Calculated properties

EAM (force field) predicts that WAu4 [I4/m] (-2% uniaxial strain along [100]) has a volume of 17 Å^3/atom. vdW-DF2 predicts that NiCu5 [Cmmm] (at 10 GPa) has a volume of 12 Å^3/atom. GGA-PBEsol gives AgBiSiSe₄ [I4̄, #82] a volume of 26 Å^3/atom. GGA-PBEsol predicts that CsCl-type PdIn has a volume of 17 Å^3/atom. PET-OMat-S (machine-learned potential) gives half-Heusler NbIrGe [F-43m] a volume of 18 Å^3/atom. In the lab, NbIrGe (Pnma) shows a volume of 15.52 Å³/atom (diffraction). HSE06+D3(BJ) predicts that PoBiBr [P3m1, #156] has a volume of 34 Å^3/atom. SG4 predicts that Ni₉AuSn₂ [P3̄m1, #164] has a volume of 12 Å^3/atom. PET-OMat-S+D3(BJ) (machine-learned potential) predicts that O [P4₂/mnm, #136] (at 6 GPa) (remark: doubtful: it relaxed to a cell whose proportions differ from the given one's by over 8%) has a volume of 12 Å^3/atom. GGA-PBEsol gives Cd₂Pb₃S₃Se₂ [Imm2, #44] a volume of 32 Å^3/atom. B3PW91 predicts that CdInSbS [R3m, #160] has a volume of 31 Å^3/atom. MACE-MPA-0 (machine-learned potential) gives FePt₆Ag [I4/mmm, #139] a volume of 15 Å^3/atom. r2SCAN+D3(BJ) predicts that CBr₃F₃Ge [C2/m, #12] has a volume of 24 Å^3/atom. MACE-MPA-0 (machine-learned potential) predicts that WPt2Co [Cmcm] has a volume of 14 Å^3/atom. HISS predicts that FePdNi [I4mm] (remark: doubtful: it relaxed to a cell whose proportions differ from the given one's by over 8%) has a volume of 14 Å^3/atom. r2SCAN+D3(BJ) gives NbW₃Se₇Te [P3m1, #156] a volume of 21 Å^3/atom. GGA-PBEsol predicts that Ag₂Al [Cmmm, #65] (-1% strain applied along the [010] axis) has a volume of 16 Å^3/atom. r²SCAN gives PdAg2Cu3Sn6 [P3m1] (-1% uniaxial strain along [0001]) a volume of 20 Å^3/atom. HSE06+D3 predicts that Be₂F₃I [Cm, #8] (+1.5% strain applied along the [010] axis) has a volume of 20 Å^3/atom. r²SCAN predicts that Mg₄PdCu₃ [P4/mmm, #123] has a volume of 15 Å^3/atom. GGA-PBEsol predicts that MoCrW [P4̄m2, #115] has a volume of 15 Å^3/atom. rVV10 gives SrPbGe2O6 [Fm-3m] (+0.75% uniaxial strain along [111]) a volume of 12 Å^3/atom. PET-OMat-S (machine-learned potential) gives Nb2Co7 [C2/m] a volume of 12 Å^3/atom. BLYP gives delafossite AgAlO2 [R-3m] a volume of 12 Å^3/atom. In experiments on AgAlO2 (P63/mmc), the volume is 11.09 Å³/atom (diffraction). MACE-MPA-0 (machine-learned potential) predicts that TaCoIrAl₅ [Pmm2, #25] has a volume of 14 Å^3/atom. HSE predicts that K2SiAsP [Ima2] (-2.4% uniaxial strain along [001]) has a volume of 28 Å^3/atom. GGA-PBEsol gives Rh₄NiPt₅ [P3m1, #156] a volume of 14 Å^3/atom. SCAN gives Nb3Si2 [P4/mbm] (-3% biaxial strain in the (110) plane) a volume of 15 Å^3/atom. PET-OMat-S+D3(BJ) (machine-learned potential) gives Ba₃ZrTi₂O₉ [Amm2, #38] a volume of 14 Å^3/atom. GGA-PBEsol gives Mn2Pd4InSn [R-3m] (spins alternating (0001) planes) a volume of 16 Å^3/atom. SevenNet-0 (machine-learned potential) gives V₄Ir₄Zn₃Cu [I4mm, #107] a volume of 13 Å^3/atom. r²SCAN predicts that AuCu₃Sn₄ [C2/m, #12] (-0.8% (100) biaxial strain) has a volume of 20 Å^3/atom. GGA-PBEsol predicts that Zr₃HfO₈ [Pmm2, #25] has a volume of 11 Å^3/atom.